BEEF-vdW run on Zr3HfAl8 (#156) finished: formation enthalpy = -0.5 eV per atom
PBEsol+DMFT run on NiNb2O6 (nickel niobate) (#12) finished: largest long-lived d-shell local moment in the paramagnetic state = 1.894 Bohr magnetons, max. d-shell μ_inst = 1.926 Bohr magnetons
rVV10 run on In4Co4BiSb3 (#215) finished: average DOS within approximately ±0.4 eV of the Fermi level = 0.764 states/eV per atom
HSE06 run on NiRu3Cu8 (#164) finished: atomic volume = 12 Å³/atom
MS-B86bl run on CV2 (P-3m1) finished: atomic volume = 11 Å³/atom; vs expt.: CV2 (Pbcn): volume = 10.99 Å³/atom (diffraction)
r2SCAN run on WCoPt (#44), +1% uniaxial strain along [010] finished: largest Pt–ligand distance in the first coordination shell = 2.719 angstrom, average strain perpendicular to the loading direction = -0.395 %
PBEsol+D3(BJ) run on ZnIn2SnO6 (#146), +1.2% uniaxial strain along [0001] finished: computed Eg (direct) = 1.273 eV
r²SCAN+rVV10 run on NbMoSeTe3 (P3m1), -1.5% biaxial strain in the (0001) plane (remark: without LO-TO splitting) finished: top zone-centre optical mode = 291 cm-1
LDA run on VMnIn2 (F-43m) (remark: doubtful) finished: formation enthalpy = 0.4 eV per atom
HSE06 run on Co2AgAl2 (Cm) finished: average DOS within approximately ±0.4 eV of the Fermi level = 0.262 states/eV per atom, spin polarisation near the Fermi level = -1.80 %, maximum local spin moment = 1.946 Bohr magnetons
r²SCAN+D3(BJ) run on SnSiO4 (#173) finished: mean high-frequency relative permittivity = 2.357, long-wavelength refractive index n∞ averaged over polarisation directions = 1.535, optical birefringence (extraordinary minus ordinary) = -0.014
r²SCAN+rVV10 run on WPtAu (#107) finished: atomic volume = 16 Å³/atom
rev-vdW-DF2 run on In2Ga2AsSb3 (#25), +2% biaxial strain in the (100) plane finished: energy relative to the unstrained structure = 5.884 meV/atom, half-trace of the in-plane stress tensor (compression negative) = 1.530 GPa
HSE06 run on Cs2Li2PtO4 (#12) finished: computed band-gap energy = 2.4 eV
r2SCAN run on Y2S2Se (#71) finished: lattice parameter along the a axis = 4.034 angstrom, length of lattice vector b = 5.380 angstrom, unit cell dimension c = 12.73 angstrom, ρ = 3.857 g/cm^3, mean nearest-neighbour (NN) spacing = 2.753 angstrom, min. S–1NN distance = 2.724 angstrom
MACE-MPA-0+D3(BJ) (machine-learned potential) run on LuH2Br (#166) finished: atomic volume = 15 Å³/atom
rSCAN run on Mg3CdO4 (R-3m) finished: formation enthalpy = -2.6 eV per atom
LDA (VWN) run on TaMoPt6 (#187) finished: average DOS within approximately ±0.2 eV of the Fermi level = 0.554 states/eV per atom
rev-vdW-DF2 run on LaTeCl (P63mc) finished: lowest zone-centre optic mode frequency (negative when imaginary) = 44.17 cm-1, average lattice thermal conductivity at 300 K = 2.765 W/(m·K), phonon thermal conductivity κph in the plane normal to c at 300 K = 2.954 W/(m·K), κL,c(300 K) = 2.388 W/(m·K), lattice thermal conductivity (κxx + κyy + κzz)/3 at 300 K with one isotope per element = 2.788 W/(m·K)
r2SCAN run on HfTi2Au2NiAl3 (#38), on the lattice of HfTi2Rh2NiAl3 finished: mean nearest-neighbour (NN) spacing = 2.539 angstrom, mean Au-site bond distance (CN = 9) = 2.718 angstrom
PET-OMAD-S+D3(BJ) (machine-learned potential) run on Al3P2As (#119), +1% biaxial strain in the (001) plane finished: atomic volume = 21 Å³/atom
r2SCAN run on BaSrTe2 (R-3m), +1.5% uniaxial strain along [11-20] finished: lowest zone-centre optic mode frequency (negative when imaginary) = 76.99 cm-1, mean high-frequency relative permittivity = 5.326, long-wavelength refractive index n∞ averaged over polarisation directions = 2.308
PET-OMAD-S (machine-learned potential) run on Ca2Co2BSi (Immm), -3% biaxial strain in the (100) plane (remark: without LO-TO splitting) finished: top zone-centre optical mode = 875 cm-1
SCAN0 run on MgSe2 (Pnnm), on the lattice of MgTe2 finished: computed band-gap energy = 2.4 eV